Simulation summary

CoPt3 [Pm-3m] by DFT-r2SCAN => DOS near E_F (about ±0.4 eV) 0.792 states/eV per atom, spin polarization near the Fermi level -18.81 %, maximum spin magnetic moment on a single atom 2.246 μ_B; vs observed: ordered moment = 1.64 μB (for Co, polarized neutron diffraction)
In3Al2N2P3 [Imm2], (100) surface, 5.6 Å film by DFT-HSE06 => calculated lowest direct band-gap energy E_dir 1.070 eV
MnOF2 [P2_1/c, #14], (010) surface plane, 7.4 Å thick by DFT-HSE06 => ionisation energy 7.12 eV
Ir4Cu [I4/m, #87], Au substitutional on Cu, 1 in every 8 substituted by vdW-DF-cx => DOS near E_F (about ±0.4 eV) 0.951 states/eV per atom
C1b MnRhSb by PBEsol+DMFT => maximum PM-phase persistent d-shell moment 3.798 μ_B, maximum short-time (τ = 0) d-shell moment 3.921 μ_B
Zn3In2Ge3N8 [Pm, #6], neutral N vacancy (site 6 of 8), 32-atom simulation cell by r2SCAN+D3(BJ)-ATM => calculated energy of the lowest unoccupied state relative to the highest occupied state 0.000 eV
FeGeOSe [Pca2_1, #29], freestanding sheet, 1L by rVV10 (remark: not the ground state) => work function φ 4.40 eV
K2HOCl [P21/m] by r2SCAN+D3(BJ) => average volume per atom 20.4 A^3/atom